| Formula | Symmetry | System | Functional | Remark | Result | expt. |
|---|---|---|---|---|---|---|
| B1 baria | - | - | LAK | - | TO phonon frequency at Γ 107 cm⁻¹ | zone-centre TO phonon = 155 cm⁻¹ (rocksalt) |
| cadmium telluromolybdate (CdMoTeO6) | P-421m, no. 113 | - | vdW-DF-cx | - | heat of formation -1.57 eV/atom | - |
| wolframite indium orthoniobate | - | on the r2SCAN structure | AFQMC | in a supercell of 12 atoms, carried to the infinite crystal by the RPA | volume 11.9 Å3/atom | volume = 11.96 Å³/atom (diffraction) |
| alpha-anhydrous sodium tetraborate | P-1, no. 2 | - | rev-vdW-DF2 | - | calculated electronic band gap 4.45 eV | - |
| Zn2P2S6 | C2/m | - | HSEsol | - | volume 20.2 Å3/atom | - |
| SmBiW2O9 | Pnma | - | LAK | - | volume 14.6 Å3/atom | volume = 14.09 Å³/atom (293 K, diffraction) |
| HgCl | I4/mmm | - | BLYP | the highest polar mode's | TO phonon frequency at Γ 237 cm⁻¹ | - |
| c-Zr3N4 | I-43d | - | HSEsol | - | a-axis length 6.686 angstrom | a = 6.74 Å (cubic (c-Zr3N4)) |
| wulfenite (lead molybdenum oxide) | I41/a, no. 88 | - | optB88-vdW | - | volume 15.2 Å3/atom | volume = 14.90 Å³/atom (diffraction) |
| monoclinic hafnium(IV) oxide | P21/c, no. 14 | - | DFT (PBE) | - | a-axis length 5.159 angstrom; cell length b 5.212 angstrom; c-axis length 5.344 angstrom; β 99.67 degrees | a = 5.117, b = 5.175, c = 5.291 Å (on the paper's own axes) |
| cubic potassium zinc trifluoride | - | - | PBE0 | - | total (electronic + ionic) dielectric constant 9.3 | static permittivity = 8.85 |
| AlB2-type MgB2 | P6/mmm | - | r²SCAN+rVV10 | - | volume 9.5 Å3/atom | volume = 9.68 Å³/atom (diffraction) |